Simulation summary

* Mg₈Au₂Sn (No. 8): r2SCAN nearest-neighbour Mg–Au distance 2.73 Å, nearest-neighbour Mg–Sn distance 2.88 Å
* CsRbGeTeS₂ (No. 12): r²SCAN+rVV10 volume 36.3 Å3/atom
* Nd₅Mg₄₁ (No. 87): r2SCAN formation energy -0.08 eV atom⁻¹
* AgGaCl₅ (No. 15): r²SCAN+rVV10 volume 26.6 Å3/atom
* NaTlBaO₃ (No. 15): HSE06 calculated energy gap 2.41 eV
* 3R-MoSe2 (R3m): HSE06 calculated minimum vertical gap between the valence and conduction bands 1.89 eV, calculated band gap with SOC 1.39 eV; vs expt.: MoSe2 (2H, P63/mmc): smallest direct gap 1.69 eV (single crystal, 77 K, A exciton series limit, E perpendicular to c, exciton absorption series); MoSe2 (R3m): optical gap 1.54 eV (nanostructure, 1 layer, photoluminescence)
* LiFeSe₄O₁₀ (No. 30): r²SCAN+U rate of change of the band gap with pressure 20.4 meV/GPa, calculated bandgap volume deformation potential αV -1.14 eV, calculated volume deformation potential of the minimum direct band gap -1.15 eV, d ln M/d ln V 0.00, B 55.9 GPa
* K₃H₂Br (No. 164): r²SCAN+rVV10 in-plane electron effective mass m*ab 0.63 m_e, electron effective mass along c 0.43 m_e
* Rb₂PaNpSe₄ (No. 10): r²SCAN+rVV10 formation energy -1.66 eV atom⁻¹
* Ag5Au2Al (Pbam): r2SCAN electric field gradient Vzz at Al 0.89 ×10²¹ V/m², asymmetry parameter η of the Al EFG tensor 0.12, abs(CQ) for Al 3.15 MHz, highest NQR transition frequency for Al 0.944 MHz
* Hf₃Ti₄As₄ (No. 71): r2SCAN average QTAIM charge of Hf 1.20 e, average QTAIM charge of Ti 0.98 e, average QTAIM charge of As -1.88 e
* Sc₄SiC₂Sb (No. 187): r2SCAN ρλ along the worst axis 213 ×10⁻¹⁶ Ω m²
* Hf2Nb2C3 (C2/m): r2SCAN bulk modulus B 217 GPa
* LaZrSe3 (Cmcm): r²SCAN+rVV10 lanthanum 5d occupation number per atom 1.8, lanthanum 4f occupation number per atom 0.2, occupied La 4f band centre relative to EF -2.70 eV, zirconium 4d occupation number per atom 2.8, selenium 4p occupation number per atom 4.6, occupied Se 4p band centre relative to EF -4.15 eV
* brackebuschite (Pb₂MnV₂O₈(OH)): r²SCAN+U DOS effective mass md* of the conduction band 3.2 m_e, conduction-band effective DOS at room temperature 1.5e+20 cm^-3, energy separation to the next conduction band of the same spin 0.63 eV, E_CBM(opposite spin) − E_CBM 1.27 eV, effective mass of holes 4.4 m_e, valence-band density-of-states effective mass 4.8 m_e
* BaSr₂MgSe₄ (No. 63): r²SCAN+rVV10 formation energy -2.12 eV atom⁻¹
* Sc2HfRh9 (P4/mmm): r2SCAN volume 14.9 Å3/atom
* B2 FeCo (Pm-3m): r2SCAN mean Fe Bader volume 10.9 Å3, mean Co Bader volume 11.9 Å3
* FeSn3 (I41/acd): r2SCAN iron 3d occupation number per atom 6.8, occupied Fe 3d band centre relative to EF -2.53 eV, tin 5s occupation number per atom 1.5, occupied Sn 5s band centre relative to EF -7.28 eV, tin 5p occupation number per atom 2.6, occupied Sn 5p band centre relative to EF -3.42 eV
* La₅Cu₂Ga₅ (No. 12): r2SCAN D(EF) 0.77 per eV per atom
* C₁₈H₂₄N₄O₈S₂ (No. 2): r²SCAN+rVV10 nearest-neighbour H–O distance 0.98 Å, nearest-neighbour H–N distance 1.02 Å, nearest-neighbour C–H distance 1.08 Å, nearest-neighbour C–N distance 1.34 Å, first-neighbor distance r(C–C) 1.36 Å, nearest-neighbour O–S distance 1.46 Å
* CsHg₂UI₆ (No. 148): r²SCAN+U formation energy -0.85 eV atom⁻¹
* Rh₃Se₂ (No. 15): r2SCAN ε2 at 0.5 eV excluding the intraband (Drude) term 50, ε2 at 0.75 eV excluding the intraband (Drude) term 43, ε2 at 1 eV excluding the intraband (Drude) term 40, ε2 at 1.25 eV excluding the intraband (Drude) term 38, ε2 at 1.5 eV excluding the intraband (Drude) term 33, ε2 at 2 eV excluding the intraband (Drude) term 25
* Ag₃Au₄Sn (No. 139): r2SCAN mean Ag Bader volume 16.1 Å3, mean Au Bader volume 19.9 Å3, mean Sn Bader volume 17.5 Å3
* YCoIrSi₂ (No. 119): r2SCAN ε2 at 3 eV excluding the intraband (Drude) term 12, ε2 at 5 eV excluding the intraband (Drude) term 8.5
* Cs2AgI (Cmcm): r²SCAN+rVV10 reflectance (λ = 450 nm) 17 %, reflectance (λ = 550 nm) 24 %, reflectance (λ = 633 nm) 29 %, reflectance (λ = 650 nm) 29 %
* SbBr3 (Pnma), 121Sb Mössbauer spectrum: r²SCAN+rVV10 isomer shift (IS) at the Sb site relative to InSb -6.02 mm/s, Sb Mössbauer quadrupole coupling constant e²qQ 8.98 mm/s, electric field gradient Vzz at Sb -20.5 ×10²¹ V/m², asymmetry parameter η of the Sb EFG tensor 0.21
* Cs₂Sc₂PaS₆ (No. 12): r²SCAN+rVV10 shifted to the HSE06 gap long-wavelength refractive index 2.21, ε_inf 4.91, RI at 589 nm 2.10, optical anisotropy Δn in the long-wavelength limit 0.212, birefringence at a wavelength of 589 nm 0.062, direct-transition absorption onset at α = 1 × 10⁴ cm⁻¹ 1.65 eV
* Sc₄CoNi₂Zn (No. 166): r2SCAN bulk modulus B 99 GPa
* CdZnS2 (Cm): r2SCAN single-crystal elastic constant C46 8.1 GPa
* SrNi₂Rh (No. 166): r2SCAN average QTAIM charge of Sr 1.38 e, average QTAIM charge of Ni -0.31 e, average QTAIM charge of Rh -0.76 e
* Sc₂Pt₄GaSi₃ (No. 115): r2SCAN lightness (L*) 72, CIELAB a* (+ red, − green) 4, colour coordinate b* 0.00, C*ab 4